Simulation summary

Compound, Space group, Case, Method, Remark, Result, lab value
Sc3InN4, Pm-3m, -, WC, doubtful: it includes the strain energy of another functional's geometry, energy of mixing from ScN and InN in the Fm-3m structure 61.73 meV/atom, -
Ba2NH, "R-3m, #166", -0.5% biaxial strain parallel to (0001), GGA-PBEsol, -, shear modulus (Hill average) 21.49 GPa; Young's modulus (Hill average) 54.18 GPa; elastic constant C11 76.47 GPa; elastic constant C12 25.38 GPa; elastic constant C13 20.57 GPa, -
AlB2-type ZrB2, "P6/mmm, #191", -, GGA-PBEsol, -, lattice constant a 3.155 Å; lattice constant c 3.510 Å; density 6.191 g/cm³; mean distance to the nearest neighbour 2.058 Å; mean distance from Zr to its 12 nearest neighbours 2.530 Å, "a = 3.167, c = 3.529 Å, density 6.17 g/cm³ (ceramic, hot-pressed)"
NaCl-type LaS, -, -, GGA-PBE, -, elastic constant C44 23.29 GPa; Poisson's ratio (Hill average) 0.287; longitudinal speed of sound in a polycrystal 4.965 km/s; transverse speed of sound in a polycrystal 2.713 km/s; elastic Debye temperature 305.0 K, "Debye temperature 276 K (NaCl type, calorimetric, from specific heat at helium temperatures)"
NaLaO2, "R-3m, #166", -, PET-OMAD-S (machine-learned potential), without LO-TO splitting, highest zone-center phonon frequency 492 cm-1, -
wurtzite SiC, -, -1.6% biaxial strain parallel to (11-20), GFN1-xTB (tight binding), -, "energy relative to the unstrained cell 8.521 meV/atom; mean in-plane stress, positive in tension -7.649 GPa", -
cubic perovskite CsCaBr3, -, -, PBE+D3(BJ), -, formation energy -2.23 eV/atom, -
AgAl, "P6_3/mmc, #194", -, GGA-PBEsol, -, density of states within about 0.2 eV of the Fermi level 0.335 states/eV per atom; mean Fermi velocity 8.229 10⁵ m/s; shear modulus (Hill average) 30.90 GPa; Young's modulus (Hill average) 84.38 GPa; elastic constant C11 135.2 GPa; elastic constant C12 95.41 GPa, -
zinc-blende CdTe, -, -, HSE06@PBE, -, calculated band gap 1.44 eV, "band gap 1.4 eV (298 K, direct)"
CsBi2, Fd-3m, -, DFT-LDA, -, volume 35.6 Å³/atom, -
alpha-GeTe, R3m, at 0.5 GPa, GGA-PBEsol, -, volume 25.9 Å³/atom, GeTe (Fm-3m) at ambient pressure: volume 27.16 Å³/atom (diffraction)
zinc-blende GaSb, -, +1% biaxial strain parallel to (001), r2SCAN meta-GGA, -, "energy relative to the unstrained cell 1.647 meV/atom; mean in-plane stress, positive in tension 0.898 GPa", -